HSE06+D3 gives PbBi2Te4 (R-3m) a calculated electronic band gap of 0.77 eV. In the lab, it shows a band gap of 0.23 eV (an indirect gap, at 17 K, by angle-resolved photoemission, on a single crystal).
r2SCAN meta-GGA predicts that Li4Cu3 (P6/mmm) has an incompressibility of 48 GPa.
r2SCAN+U gives Cu$_2$ThO$_4$ (No. 88) a magnetization M of 0.00 μ_B/atom.
r2SCAN meta-GGA gives Ca2CdTe3 (P-3m1) an incompressibility of 44 GPa.
HSE06 hybrid DFT gives Zn$_2$Pt$_3$O$_8$ (No. 212) a calculated smallest valence-to-conduction band separation at the same k-point of 2.48 eV and a calculated E$_g$^SOC of 2.55 eV.
r2SCAN meta-GGA gives Cr$_2$C (No. 58) a magnetization M of 0.00 μ_B/atom.
r2SCAN meta-GGA predicts that the (30-1) surface of FeCo4Ni2CuB4 (Pm) has a surface energy σ of 2.67 J/m^2.
r2SCAN meta-GGA predicts that Zr4CoCu3Si4As4 (P-42m) has a maximum local moment m$_{max}$ of 1.56 μ_B, a μ_0M_s of 0.08 T, a magnitude of the spin polarisation P at the Fermi energy of 25 % and an energy of the lowest non-ferromagnetic order relative to the ferromagnetic state of 4.5 meV per magnetic atom.
HSE06 hybrid DFT predicts that AuGaTe$_2$ (No. 72) has an average volume per atom of 32.2 Å^3/atom.
r2SCAN meta-GGA gives NaSr$_3$Si$_4$ (No. 25) an average volume per atom of 26.9 Å^3/atom.
Boltzmann equation in r2SCAN predicts that CaVO2 (R-3m) (temperature: 300) has an average phonon broadening relative to mode frequency at 300 K from the BTE with the r2SCAN functional of 0.70 % and a relative coherence contribution to the lattice thermal conductivity at 300 K (BTE, r2SCAN) of 0.52 %.
r2SCAN meta-GGA gives CrMnCo$_4$GaSn (No. 123) an enthalpy of formation of -0.08 eV/atom.
r2SCAN meta-GGA predicts that MgAuZn (No. 129) has a hyperbolic bandwidth of 0.00 eV, a chroma of 5, a CIELAB L* of 93, an a* of -1, a b* of 5 and a lowest plasma energy E$_p$ over electric-field directions of 7.49 eV.
r2SCAN meta-GGA predicts that Li$_6$Pd$_5$As (No. 12) has a r2SCAN resistivity of a square wire of width 8 nm at 300 K of 16.3 μΩ·cm.
Boltzmann equation in PET-MAD, on a structure that the potential relaxed and DFT didn't predicts that RbAlTe$_2$ (No. 15) (temperature: 300) has an off-diagonal share of the lattice thermal conductivity at 300 K in an MLIP-based BTE calculation of 42.33 %, a fractional four-phonon scattering rate Γ$_4$/Γ$_{tot}$ of heat-carrying phonons at 300 K from the Boltzmann transport equation (BTE) using an ML interatomic potential of 17.5 %, a phonon mean free path at which the normalized cumulative κ$_L$ reaches 0.5 (BTE with an MLFF, T = 300 K) of 4.2 nm, a BTE-calculated a-axis lattice thermal conductivity κ$_L$ at T = 300 K using a machine learning potential (MLP) of 0.39 W/(m K), a lattice contribution to the thermal conductivity along b at 300 K (Boltzmann transport, ML interatomic potential) of 0.40 W/(m K) and a κ$_L$,c(300 K) from MLIP + phonon BTE of 0.22 W/(m K).
r2SCAN meta-GGA predicts that Nb3As2Te (P-6m2) has an incompressibility of 151 GPa.
r2SCAN+rVV10 predicts that the (102) surface of NaSiAsS (No. 38) has a surface energy σ of 0.17 J/m^2.
r2SCAN with independent particles and HSE06's gap predicts that LaAcTc$_2$O$_{10}$ (No. 115) has an Abbe's number of 9.0, a variation of the optical absorption onset with polarisation of 0.01 eV, a high-frequency dielectric constant ε$_∞$ in the independent-particle approximation of 4.36, a theoretical maximum solar cell efficiency for a film 500 nm thick of 3.3 % and an optical absorption coefficient α at 589 nm of 0.00 per μm.
r2SCAN meta-GGA predicts that TiW$_2$C$_3$ (No. 166) has an enthalpy of formation of -0.38 eV/atom.
r2SCAN meta-GGA gives KTaO3 (Pm-3m) a ρ of 7.01 g cm⁻³, an energy relative to competing phases of -87 meV atom⁻¹ and an energy of cohesion of 6.37 eV/atom. In experiments on it, the density is 7.013 g/cm³ (perovskite type, X-ray cell volume).
Boltzmann equation in r2SCAN predicts that KLuMg$_6$Se$_2$S$_6$ (No. 166) (temperature: 300) has a Tr(κ$_L$)/3 at 300 K from DFT (r2SCAN) and the Boltzmann transport equation of 8.61 W/(m K), a lattice thermal conductivity along the least conductive direction at 300 K (r2SCAN) of 2.23 W/(m K), a κ$_L$,max/κ$_L$,min (r2SCAN, 300 K) of 5.3, a r2SCAN average phonon linewidth-to-frequency ratio at 300 K of 0.9 % and a relative coherence contribution to the lattice thermal conductivity at 300 K (BTE, r2SCAN) of 2.42 %.
HSE06 hybrid DFT gives Hg$_2$SO$_4$ (No. 13) a calculated smallest valence-to-conduction band separation at the same k-point of 4.02 eV and a calculated E$_g$^SOC of 3.15 eV.
phonons at Γ and the response to a field (r2SCAN) predicts that NaPb$_4$LaSe$_6$ (No. 141) (temperature: 600, bands: hse06, carriers: holes, doping: 19) has a static dielectric constant ε$_s$ (AMSET input) of 77.1 and an effective phonon energy for polar optical scattering of 18 meV.
r2SCAN+U predicts that RaCr$_2$VO$_6$ (No. 36) (temperature: 300) (remark: without scattering by spins) has a maximum directional κ$_L$ at 300 K from the r2SCAN+U phonon Boltzmann transport equation of 11.89 W/(m K), an average κ$_L$ at 300 K without isotope scattering (r2SCAN+U, phonon BTE) of 8.78 W/(m K), a r2SCAN+U phonon thermal conductivity in the a direction at 300 K from Boltzmann transport theory of 11.89 W/(m K), a b-axis lattice thermal conductivity κ$_l$ at T = 300 K from Boltzmann transport theory at the r²SCAN+U level of 11.10 W/(m K) and a lattice thermal conductivity along the c axis at 300 K (BTE, r2SCAN+U) of 3.23 W/(m K).